- Y-Pd-Pt-Ga compound Y2PdPt3Ga4 (space group P-4m2): r²SCAN volume 18 Å³ per atom
- GaBi (space group P-1): r²SCAN+rVV10 volume 28 Å³ per atom
- FeNi3Ge (space group C2/c): r²SCAN volume 11 Å³ per atom
- Y2ZnIn3 (space group Pmm2): r²SCAN volume 24 Å³ per atom
- Sm2Te2S (space group Cmcm): r²SCAN+rVV10 volume 30 Å³ per atom
- Y-Rh-Cu compound Y2RhCu (space group Amm2): r²SCAN volume 21 Å³ per atom
- Nb-Rh-Zn compound NbRh3Zn2 (space group Cmmm): r²SCAN volume 14 Å³ per atom
- FeCoNiGa (space group F-43m): r²SCAN volume 12 Å³ per atom
- sodium manganese iodide NaMnI3 (space group P21/m): r²SCAN+U+rVV10 volume 34 Å³ per atom
- La-Cu-Au compound La2Cu2Au3 (space group Cmcm): r²SCAN volume 22 Å³ per atom
- zirconium manganese tin germanide ZrMn6Sn4Ge2 (space group P6/mmm): r²SCAN volume 17 Å³ per atom
- Ti-Au-Zn compound TiAu2Zn6 (space group C2/m): r²SCAN volume 16 Å³ per atom
- yttrium cobalt silicide Y2Co5Si4 (space group Fmmm): r²SCAN volume 14 Å³ per atom
- Zr-V-Pd compound ZrV2Pd8 (space group C2/m): r²SCAN volume 15 Å³ per atom
- Ga2BiBO6 (space group C2/c): r²SCAN volume 12 Å³ per atom
- Rb2TeF7 (space group C2/c): r²SCAN volume 17 Å³ per atom
- rubidium uranium bromide RbUBr6 (space group R-3): r²SCAN+rVV10 volume 34 Å³ per atom
- nickel germanide Ni3Ge2 (space group R-3m): r²SCAN volume 13 Å³ per atom
- Mn (space group Cmcm): r²SCAN volume 15 Å³ per atom [experimental value: Mn (I-43m): volume 12.21 Å³/atom (298 K, diffraction)]
- rubidium thallium fluoride Rb2TlF3 (space group C2/m): r²SCAN volume 22 Å³ per atom
- sodium silver zinc chloride Na3Ag3ZnCl8 (space group R-3m): r²SCAN volume 23 Å³ per atom
- CaAg2SnF8 (space group P2/m): r²SCAN volume 14 Å³ per atom
- titanium rhodium germanide Ti2Rh5Ge (space group Pbam): r²SCAN volume 14 Å³ per atom
- lead mercury protactinium bromide PbHgPaBr6 (space group P-31c): r²SCAN+rVV10 volume 40 Å³ per atom